Calculated properties

## orthorhombic MoP$_2$ [Cmc2$_1$]
HSE06 results
atomic volume: 14 Å³/atom

## Cu3Se2 [R32]
LAK results
remark: doubtful: it includes the strain energy of another functional's geometry
ΔE$_f$: -0.2 eV/atom
experimental value: Cu3Se2 (P-421m): formation enthalpy = -96.8 kJ/mol (298 K)

## InGaZnO4 [R3m], -1% biaxial strain in the (0001) plane
r2SCAN0 results
computed band gap E$_g$: 4.0 eV
experimental value: unstrained InGaZnO4 (R-3m): band gap = 3.27 eV (powder, optical gap)

## rhombohedral HgHfCl$_6$ [R-3], uniaxial strain ∥ [0001]: +3%
r2SCAN results
remark: without LO-TO splitting
highest phonon wavenumber at q = 0 (without LO–TO splitting): 337 cm⁻¹

## orthorhombic AlVO$_4$ [Cmcm]
SevenNet-0+D3(BJ) (machine-learned potential) results
arithmetic mean of the Voigt and Reuss shear moduli: 48.06 GPa
Hill-averaged Young's modulus: 124.5 GPa
Poisson's ratio (Voigt–Reuss–Hill average): 0.295
longitudinal acoustic velocity (polycrystalline average): 6.805 km s⁻¹
isotropic aggregate V$_S$: 3.671 km s⁻¹
Θ$_D$ (elastic): 548.3 K

## monoclinic CaH$_4$O$_2$Br$_2$ [C2/m]
vdW-DF-cx results
atomic volume: 18 Å³/atom

## trigonal Cd$_3$MgS$_2$Se$_2$ [P3m1]
r2SCAN results
lowest optical phonon frequency at Γ (imaginary shown as negative): 31.98 cm⁻¹
directionally averaged lattice thermal conductivity κ$_L$ at 300 K: 7.849 W m-1 K-1
lattice thermal conductivity perpendicular to the c axis at 300 K: 8.721 W m-1 K-1
lattice thermal conductivity in the c direction at 300 K: 6.104 W m-1 K-1
average lattice thermal conductivity of the isotopically pure crystal at 300 K: 8.117 W m-1 K-1

## monoclinic Y$_3$Zn$_2$CdIn$_6$ [C2/m]
PET-OMAD-S (machine-learned potential) results
atomic volume: 22 Å³/atom

## trigonal Pb$_2$CdSSe$_2$ [P-3m1]
PET-OMat-S (machine-learned potential) results
lowest optical phonon frequency at Γ (imaginary shown as negative): 43.28 cm⁻¹

## Cd2Zn3S2Te3 [R3m], +0.8% biaxial strain in the (0001) plane
PBEsol results
lowest optical phonon frequency at Γ (imaginary shown as negative): 24.56 cm⁻¹

## CdAlSbSe [R3m]
PBEsol results
second-order elastic constant C$_{13}$: 32.35 GPa
second-order elastic constant C$_{33}$: 95.21 GPa
second-order elastic constant C$_{44}$: 18.99 GPa
Poisson's ratio (Voigt–Reuss–Hill average): 0.313
longitudinal acoustic velocity (polycrystalline average): 4.066 km s⁻¹
isotropic aggregate V$_S$: 2.121 km s⁻¹

## tetragonal Nb$_3$HfCN$_3$ [P4mm]
r2SCAN results
crystal density: 9.552 g/cm3
⟨d$_{NN}$⟩: 2.204 Å
unit cell dimension a: 3.145 Å
lattice parameter c: 8.985 Å
avg. NN distance at the Nb site (6 neighbors): 2.232 Å

## orthorhombic YAlO$_3$ [Pmc2$_1$]
vdW-DF-cx results
remark: doubtful
hole effective mass (harmonic mean over directions): 1.469 m_e

## trigonal Ba$_3$Bi$_2$ [P-3m1]
PET-OMat-S (machine-learned potential) results
ΔE$_f$: -0.9 eV/atom

## tetragonal Cu$_2$CaGeTe$_4$ [I-42m], -2.4% biaxial strain parallel to (100)
r2SCAN results
computed direct band gap: 1.044 eV

## WPt2Cu [P4/mmm]
LDA results
computed band gap E$_g$: 0.0 eV

## monoclinic ZnWSe$_4$ [C2/c], at a pressure of 1.5 GPa
HSE06 results
computed band gap E$_g$: 0.0 eV

## orthorhombic Au$_2$GeSSe$_2$ [Imm2]
HSE06 results
ΔE$_f$: 0.0 eV/atom

## trigonal GeSi$_2$ [P3m1], uniaxial strain ∥ [0001]: -2.4%
r2SCAN results
atomic volume: 21 Å³/atom

## tetragonal TiZrCu$_2$ [P4mm], constrained to the HfZrCu$_2$ lattice
r2SCAN+SOC results
DOS within ~0.2 eV of E$_F$: 0.664 states/eV per atom
average Fermi velocity: 3.818 10⁵ m/s

## tetragonal RbAg$_2$CuS$_2$ [I4/mmm], constrained to the RbNa$_2$CuS$_2$ lattice
r2SCAN results
lowest optical phonon frequency at Γ (imaginary shown as negative): -36.60 cm⁻¹

## tetragonal BaAgC$_2$ [P4/mmm]
PBEsol+D3(BJ) results
remark: doubtful
average Fermi velocity: 2.430 10⁵ m/s

## In5P2AsBi2 [R3m]
MACE-MPA-0 (machine-learned potential) results
atomic volume: 32 Å³/atom

## trigonal RbAu$_3$Te$_2$ [P-3m1]
PET-OMat-S (machine-learned potential) results
second-order elastic constant C$_{44}$: 5.69 GPa
Poisson's ratio (Voigt–Reuss–Hill average): 0.357
longitudinal acoustic velocity (polycrystalline average): 1.123 km s⁻¹
isotropic aggregate V$_S$: 0.529 km s⁻¹
Θ$_D$ (elastic): 53.22 K